{"formula": "Hf2Nb2TiC5", "sg": "I4mm", "case": "at 8 GPa", "xc": "PET-OMat-S (machine-learned potential)", "volume [Å³ per atom]": 11.3}
{"formula": "Al3InP2As2", "sg": "Fmm2", "xc": "GFN1-xTB (tight binding)", "volume [Å³ per atom]": 22.5}
{"formula": "AgZn3B", "sg": "P6/mmm", "case": "at 6 GPa", "xc": "PET-MAD-S 1.6 (machine-learned potential)", "volume [Å³ per atom]": 12.8}
{"formula": "Zn4S3Se", "sg": "P3m1", "xc": "Stillinger-Weber (force field)", "volume [Å³ per atom]": 20.6}
{"formula": "SnSi3O8", "sg": "C2/m", "case": "+0.5% biaxial strain in the (100) plane", "xc": "SevenNet-0 (machine-learned potential)", "volume [Å³ per atom]": 9.1}
{"formula": "SrCaCd4Bi4", "sg": "P2/m", "xc": "SevenNet-l3i5 (machine-learned potential)", "volume [Å³ per atom]": 32.9}
{"formula": "Mg4CdO5", "sg": "Immm", "case": "at 2 GPa", "xc": "SevenNet-l3i5+D3(BJ) (machine-learned potential)", "volume [Å³ per atom]": 10.1}
{"formula": "Mg3NCl3", "sg": "Pm-3m", "xc": "DFT (PBEsol)", "volume [Å³ per atom]": 16.5}
{"formula": "WSeTe", "sg": "P-3m1", "xc": "PBE+D3(BJ)", "volume [Å³ per atom]": 21.9}
{"formula": "W2IrPt", "sg": "Pmm2", "case": "-1.5% biaxial strain in the (100) plane", "xc": "DFT (PBEsol)", "volume [Å³ per atom]": 14.6}
{"formula": "Mg4ZnO5", "sg": "I4/m", "case": "-1% biaxial strain in the (001) plane", "xc": "PET-OMAD-S (machine-learned potential)", "volume [Å³ per atom]": 9.3}
{"formula": "Ag7Cd", "sg": "Cmmm", "case": "+2% biaxial strain in the (010) plane", "xc": "PET-OMat-S (machine-learned potential)", "volume [Å³ per atom]": 18.3}
{"formula": "Cd5ZnS6", "sg": "R3", "xc": "PET-MAD-S 1.6+D3(BJ) (machine-learned potential)", "volume [Å³ per atom]": 23.9}
{"formula": "TiHfN2", "sg": "P-6m2", "xc": "DFT (PBE)", "volume [Å³ per atom]": 12.7}
{"formula": "In3Na5O4", "sg": "Pm", "xc": "DFT (PBEsol)", "volume [Å³ per atom]": 19.0}
{"formula": "RuW2NbO8", "sg": "Cmmm", "case": "at 12 GPa", "xc": "r2SCAN meta-GGA", "volume [Å³ per atom]": 10.8}
{"formula": "LiTaO3", "sg": "P4/mbm", "xc": "MACE-MPA-0 (machine-learned potential)", "volume [Å³ per atom]": 11.7, "expt.": "LiTaO3 (R3c): volume 10.56 Å³/atom (diffraction)"}
{"formula": "WC3O8", "sg": "C2", "case": "at 8 GPa", "xc": "DFT (PBEsol)", "volume [Å³ per atom]": 8.7}
{"formula": "Zn3GeO4", "sg": "R3m", "case": "+0.5% biaxial strain in the (0001) plane", "xc": "rev-vdW-DF2", "volume [Å³ per atom]": 12.5}
{"formula": "Ti2NbVO8", "sg": "Cm", "case": "+2% biaxial strain in the (001) plane", "xc": "DFT (PBEsol)", "volume [Å³ per atom]": 12.5}
{"formula": "CsHgBr3", "sg": "Amm2", "case": "at 0.5 GPa", "xc": "DFT (PBE)", "volume [Å³ per atom]": 35.8, "expt.": "CsHgBr3 (P32) at ambient pressure: volume 37.04 Å³/atom (296 K, diffraction)"}
{"formula": "VNiSi4", "sg": "R-3m", "xc": "PET-OMat-S (machine-learned potential)", "volume [Å³ per atom]": 14.2}
{"formula": "AlB2-type ZrB2", "case": "+2.4% uniaxial strain along [11-20]", "xc": "r2SCAN meta-GGA", "volume [Å³ per atom]": 10.5, "expt.": "unstrained ZrB2 (P6/mmm): volume 10.18 Å³/atom (diffraction)"}
{"formula": "MoSnTe4", "sg": "P3m1", "xc": "rev-vdW-DF2", "volume [Å³ per atom]": 29.7}
{"formula": "LiCuFeO2", "sg": "Pnma", "xc": "PBE+U", "volume [Å³ per atom]": 10.9}
{"formula": "Mg2SnSiN4", "sg": "I-4", "case": "-1% biaxial strain in the (001) plane", "xc": "SevenNet-l3i5 (machine-learned potential)", "volume [Å³ per atom]": 12.4}
{"formula": "GeAs2S2Te2", "sg": "Cm", "case": "at 2 GPa", "xc": "DFT (PBEsol)", "volume [Å³ per atom]": 23.9}
{"formula": "B2 CdY", "sg": "Pm-3m", "xc": "DFT (PBEsol)", "volume [Å³ per atom]": 25.1, "expt.": "volume 25.72 Å³/atom (diffraction)"}
{"formula": "beta-BiI", "xc": "PET-MAD-S 1.6+D3(BJ) (machine-learned potential)", "volume [Å³ per atom]": 40.7, "expt.": "volume 39.78 Å³/atom (diffraction)"}
{"formula": "Zr2CSn MAX phase", "case": "-0.8% uniaxial strain along [11-20]", "xc": "DFT (PBE)", "volume [Å³ per atom]": 18.1}
{"formula": "CuHg3", "sg": "I4/mmm", "xc": "MACE-MPA-0 (machine-learned potential)", "volume [Å³ per atom]": 20.7}
{"formula": "Al3P2As", "sg": "P3m1", "case": "-1.2% uniaxial strain along [0001]", "xc": "MACE-MPA-0+D3(BJ) (machine-learned potential)", "volume [Å³ per atom]": 20.8}